Computed values

ZnEuB₅O₁₀ (P2₁/c, No. 14)
functional: DFT (r2SCAN)
V/N: 9.1 Å3/atom
lab value: volume = 9.04 Å³/atom (293 K, diffraction)

GdRu2P2 (I4/mmm)
functional: DFT (r2SCAN)
absorptive part ε2 of the interband dielectric function averaged from 800 to 2500 nm: 25

C₂H₈NO₅P (P2₁/c, No. 14)
functional: r2SCAN with spin–orbit coupling
valence-band spin splitting: 0.00 meV
valence-band spin-splitting coefficient α: 0.00 eV Å
conduction-band spin splitting: 0.00 meV
SOC-induced spin-splitting parameter α (conduction band): 0.00 eV Å

Rh₄ZrLa₂Sb₃ (P4̄m2, No. 115)
functional: DFT (r2SCAN)
Bader partial charge averaged over La sites: 1.54 e
Bader partial charge averaged over Zr sites: 1.42 e
Bader partial charge averaged over Rh sites: -0.99 e
Bader partial charge averaged over Sb sites: -0.19 e

Ni₁₅Fe₄Ge (P4/mmm, No. 123)
functional: DFT (r2SCAN)
Bader partial charge averaged over Fe sites: 0.53 e
Bader partial charge averaged over Ni sites: -0.15 e
Bader partial charge averaged over Ge sites: 0.16 e

RhSc₂Ge₂ (C2/m, No. 12)
functional: DFT (r2SCAN)
reflectivity (450 nm): 45 %
reflectivity (550 nm): 48 %
reflectivity (633 nm): 48 %
reflectivity (650 nm): 48 %

C₁₀H₈Cl₂N₂O₂ (Cc, No. 9)
functional: r2SCAN+rVV10
theoretical direct gap Eg^dir: 3.37 eV

Co2NiRh3 (Cmmm)
functional: DFT (r2SCAN)
V/N: 12.6 Å3/atom